compound	space group	system	theory	remark	result	expt.
NbHf<sub>2</sub>CN<sub>2</sub>	#156	-	r2SCAN meta-GGA	-	electronic DOS in a window of about ±0.2 eV centered on the Fermi energy 0.281 states/eV per atom; shear modulus (VRH average) 181.7 GPa; VRH Young's modulus 446.1 GPa; stiffness matrix element C11 506.4 GPa; stiffness matrix element C12 138.5 GPa; stiffness matrix element C13 173.4 GPa	-
C54 TiSi2	Fddd	-0.75% uniaxial strain along [010]	DFT (PBE)	-	electronic DOS in a window of about ±0.2 eV centered on the Fermi energy 0.371 states/eV per atom; E<sub>strained</sub> − E<sub>unstrained</sub> 0.831 meV atom⁻¹; uniaxial stress σ (positive in tension) -2.360 GPa	-
Hg<sub>2</sub>Y	#191	-	MS2	-	electronic DOS in a window of about ±0.2 eV centered on the Fermi energy 0.595 states/eV per atom; mean Fermi speed 6.029 10⁵ m/s	-
NbTa<sub>2</sub>TiN<sub>4</sub>	#119	on the lattice of TiTa2NbC4	DFT (PBEsol)	-	electronic DOS in a window of about ±0.2 eV centered on the Fermi energy 0.473 states/eV per atom	-
ruthenium monoaluminide	#221	on the lattice of CoAl	DFT (PBE)	-	electronic DOS in a window of about ±0.2 eV centered on the Fermi energy 0.654 states/eV per atom; mean Fermi speed 6.509 10⁵ m/s	-
lanthanum hexaboride	#221	+2% uniaxial strain along [001]	PBEsol+SOC	-	electronic DOS in a window of about ±0.2 eV centered on the Fermi energy 0.133 states/eV per atom	-
Ru<sub>2</sub>La	#227	on the lattice of LaAl2	DFT (PBEsol)	-	electronic DOS in a window of about ±0.2 eV centered on the Fermi energy 1.675 states/eV per atom	-
TiSi	Fm-3m	-	optB88-vdW	-	electronic DOS in a window of about ±0.2 eV centered on the Fermi energy 0.284 states/eV per atom; mean Fermi speed 3.450 10⁵ m/s	-
indium metal	#139	at 1.5 GPa	DFT (PBEsol)	-	electronic DOS in a window of about ±0.2 eV centered on the Fermi energy 0.432 states/eV per atom; mean Fermi speed 15.46 10⁵ m/s; direction-averaged Drude plasma frequency 11.05 eV; bare in-plane plasma frequency ω<sub>p</sub>,ab 11.27 eV; ω<sub>p</sub> ∥ c 10.59 eV; ρ<sub>0λ</sub> averaged over transport directions 6.722 10⁻¹⁶ Ω m²	In (I4/mmm) at ambient pressure: plasma energy = 10.9 eV (unrestricted Drude plus two-Lorentz fit)
hexagonal close-packed titanium	-	-1.6% biaxial strain in the (0001) plane	DFT (PBE)	-	electronic DOS in a window of about ±0.2 eV centered on the Fermi energy 1.093 states/eV per atom; mean Fermi speed 2.521 10⁵ m/s; direction-averaged Drude plasma frequency 3.742 eV; bare in-plane plasma frequency ω<sub>p</sub>,ab 3.639 eV; ω<sub>p</sub> ∥ c 3.941 eV; ρ<sub>0λ</sub> averaged over transport directions 11.94 10⁻¹⁶ Ω m²	unstrained Ti (P63/mmc): plasma energy = 2.52 eV (Drude fit by eye to infrared optical constants)
Mo<sub>3</sub>Ti	#123	-	r2SCAN meta-GGA	-	electronic DOS in a window of about ±0.2 eV centered on the Fermi energy 0.764 states/eV per atom; mean Fermi speed 5.614 10⁵ m/s; shear modulus (VRH average) 70.20 GPa; VRH Young's modulus 191.1 GPa; stiffness matrix element C11 316.5 GPa; stiffness matrix element C12 222.3 GPa	-
β-LiAl	Fd-3m	-	r2SCAN meta-GGA	-	electronic DOS in a window of about ±0.2 eV centered on the Fermi energy 0.135 states/eV per atom; direction-averaged Drude plasma frequency 2.514 eV; ρ<sub>0λ</sub> averaged over transport directions 42.08 10⁻¹⁶ Ω m²	-
Ti<sub>2</sub>ZrWN<sub>2</sub>	#38	on the lattice of HfZrTi2N2	r2SCAN meta-GGA	-	electronic DOS in a window of about ±0.2 eV centered on the Fermi energy 0.554 states/eV per atom; direction-averaged Drude plasma frequency 3.049 eV; ρ<sub>0λ</sub> averaged over transport directions 16.55 10⁻¹⁶ Ω m²	-
rocksalt zinc monosulfide	-	-	DFT (PBEsol)	doubtful	electronic DOS in a window of about ±0.2 eV centered on the Fermi energy 0.133 states/eV per atom	-
hcp Hf	P63/mmc	-	DFT (PBEsol)	-	electronic DOS in a window of about ±0.2 eV centered on the Fermi energy 0.797 states/eV per atom; direction-averaged Drude plasma frequency 4.236 eV; bare in-plane plasma frequency ω<sub>p</sub>,ab 4.157 eV; ω<sub>p</sub> ∥ c 4.390 eV; ρ<sub>0λ</sub> averaged over transport directions 13.58 10⁻¹⁶ Ω m²; in-plane ρ<sub>0</sub> × λ (⊥ c) 14.99 10⁻¹⁶ Ω m²	-
RuNiGe2	P4/mmm	-	DFT-LDA	-	electronic DOS in a window of about ±0.2 eV centered on the Fermi energy 0.510 states/eV per atom; mean Fermi speed 4.220 10⁵ m/s	-
hcp metallic silver	#194	+3% uniaxial strain along [1-100]	PBE+rVV10L	-	electronic DOS in a window of about ±0.2 eV centered on the Fermi energy 0.285 states/eV per atom; mean Fermi speed 13.02 10⁵ m/s; direction-averaged Drude plasma frequency 9.017 eV; ρ<sub>0λ</sub> averaged over transport directions 8.390 10⁻¹⁶ Ω m²	unstrained Ag (Fm-3m): plasma energy = 9.2 eV (Drude plasma energy)
dibarium nitride	#166	-	r2SCAN+rVV10	-	electronic DOS in a window of about ±0.2 eV centered on the Fermi energy 0.536 states/eV per atom; mean Fermi speed 3.071 10⁵ m/s	-
TaSiC2	P-4m2	-	DFT (PBE)	-	electronic DOS in a window of about ±0.2 eV centered on the Fermi energy 0.527 states/eV per atom; mean Fermi speed 4.033 10⁵ m/s	-
half-Heusler SnInLi	-	-	DFT-LDA	-	electronic DOS in a window of about ±0.2 eV centered on the Fermi energy 0.061 states/eV per atom	-
MoWTa	#107	-	DFT (PBE)	-	electronic DOS in a window of about ±0.2 eV centered on the Fermi energy 0.384 states/eV per atom; mean Fermi speed 7.957 10⁵ m/s; direction-averaged Drude plasma frequency 6.725 eV; bare in-plane plasma frequency ω<sub>p</sub>,ab 6.941 eV; ω<sub>p</sub> ∥ c 6.271 eV; ρ<sub>0λ</sub> averaged over transport directions 9.722 10⁻¹⁶ Ω m²	-
AlAg	#198	-	r2SCAN meta-GGA	-	electronic DOS in a window of about ±0.2 eV centered on the Fermi energy 0.234 states/eV per atom	-
ordered W<sub>0.875</sub>Mo<sub>0.125</sub>	#115	-	DFT (PBEsol)	-	electronic DOS in a window of about ±0.2 eV centered on the Fermi energy 0.330 states/eV per atom	-
palladium	-	-	DFT (PBEsol)	-	electronic DOS in a window of about ±0.2 eV centered on the Fermi energy 2.121 states/eV per atom; mean Fermi speed 2.953 10⁵ m/s; shear modulus (VRH average) 53.06 GPa; VRH Young's modulus 146.4 GPa; stiffness matrix element C11 244.9 GPa; stiffness matrix element C12 182.8 GPa	shear modulus = 48.1 GPa (293 K), Young's modulus = 123 GPa (fcc), C11 = 234.1 GPa (fcc, 0 K), C12 = 176.1 GPa (fcc, 0 K)